Q: What does DFT-HSE06 give for NiAs-type ScTe [P63/mmc]?
A: The density of states within about 0.2 eV of the Fermi level is 0.471 states/eV per atom.

Q: What does r2SCAN0 give for LaBi2O4I [P4/mmm]?
A: The calculated band gap is 2.90 eV.

Q: What does DFT-HSE06 give for tetragonal Cs₂CuAuCl₂Br₄ [#139] (-3% [100] uniaxial strain)?
A: The lattice constant c is 11.25 Å, the density is 4.564 g/cm³, the mean distance to the nearest neighbour is 2.633 Å, the shortest distance from Br to its first shell of neighbours is 2.457 Å, the longest distance from Br to its first shell of neighbours is 2.992 Å and the mean transverse strain is 1.188 %.

When MnCN2 (R-3m) is measured, the band gap is 3.4 eV (powder, 295 K, N K-edge X-ray emission and absorption).
Task: estimate the evGW0@r2SCAN result for MnCN2 [P63/mmc] (remark: not the ground state).
Answer: calculated band gap 3.63 eV